Computed values

At the GGA-PBE level, AgFeNiAl in F4̄3m, #216 (remark: doubtful) shows a near-Fermi-level density of states (DOS, window half-width ≈ 0.2 eV) of 0.694 states/eV per atom and a spin polarization near E_F of -49.30 %.
According to GGA-PBEsol, InGaAl2O6 in R3 (+2.4% uniaxial strain along [0001], other dimensions held) has a m_e* of 0.29 m0.
At the r2SCAN+rVV10 level, boron arsenide (BAs) in P6₃/mmc, #194 shows a cell volume per atom of 18.5 Å3/atom. In experiments on BAs (F-43m), the volume is 13.63 Å³/atom (diffraction).
At the PW91 level, titanium orthosilicate (TiSiO₄) in F4̄3m, #216 shows a computed minimum direct band gap of 4.237 eV.
At the r²SCAN level, GeSi₂O₆ in C2, #5 shows a m_e* of 0.52 m0.
At the HSE06@PBE level, SnGeSi₂O₈ in Pmmm, #47 (+0.8% [010] uniaxial strain) shows a computed band gap of 4.21 eV.
According to rSCAN, γ-cuprous iodide has a computed minimum direct band gap of 1.599 eV. In the lab, it shows a band gap of 3.1 eV (zincblende).
According to PW91, chalcopyrite copper gallium disulfide (relaxed from the Cc phase) has a relative energy E_rel (reference: I4̄2d structure) of 0.000 meV per atom.
According to rigid-ion Morse (force field), LiScO2 in P41212 has a single-crystal elastic constant C44 of 19.88 GPa and an isotropic Poisson ratio (VRH) of 0.398.
At the GGA-PBEsol level, NbWMo₅ in Fmm2, #42 (+0.8% [001] uniaxial strain) shows a near-Fermi-level density of states (DOS, window half-width ≈ 0.2 eV) of 0.523 states/eV per atom, a strain energy of 0.794 meV per atom and a uniaxial normal stress (compression negative) of 2.410 GPa.
At the TPSS level, Sc2InAlO6 in P-6m2 shows a hole eff. mass (directional harmonic avg.) of 1.288 m0.
At the GGA-PBEsol level, Fe₅CoNi₄ in P2/m, #10 (+1% biaxial strain in (001), no Poisson relaxation) shows a magnetization M of 1.66 μB/atom.